CoPdCu [No. 164] by PBE (remark: doubtful: it includes the strain energy of another functional's geometry) => formation energy 0.11 eV/atom
MgAg₃ [No. 139] by PET-MAD-S 1.6 (machine-learned potential) => volume 17.6 Å³/atom; vs measured: MgAg3 (Pm-3m): volume 17.34 Å³/atom (diffraction)
Ta₂Se₅ [No. 12] by r²SCAN (remark: doubtful) => density of states within about 0.2 eV of the Fermi level 0.072 states/eV per atom
Pb2TeS [R-3m], +3% biaxial strain in the (0001) plane by r²SCAN => volume 31.4 Å³/atom
KEuCo4P4 [Cmmm] by PBE+U => volume 16.9 Å³/atom
Zr2NbCN2 [I4mm] by PET-OMat-S (machine-learned potential) (remark: without LO-TO splitting) => highest zone-center phonon frequency 581 cm-1
GaAlAsSb [No. 156] by PBEsol => lattice constant a 4.163 Å, lattice constant c 27.44 Å, density 4.732 g/cm³, mean distance to the nearest neighbour 2.523 Å, shortest distance from As to its first shell of neighbours 2.462 Å, longest distance from As to its first shell of neighbours 2.521 Å
SrCaAsI [No. 25] by PET-OMAD-S (machine-learned potential) => lowest optical phonon at the zone centre (negative if imaginary) 35.23 cm⁻¹
Ni5Cu3Al4 [P3m1] by PBEsol => formation energy -0.42 eV/atom
Sc₃GaO₆ [No. 146], at a pressure of 20 GPa by CHGNet 0.3.0 (machine-learned potential) => volume 10.9 Å³/atom
ordered Ta₀.₂₅Nb₀.₇₅C [No. 12] by PBEsol => formation energy -0.65 eV/atom
Ni₇Al₂Ga₂ [No. 187] by MACE-MPA-0 (machine-learned potential) => formation energy -0.37 eV/atom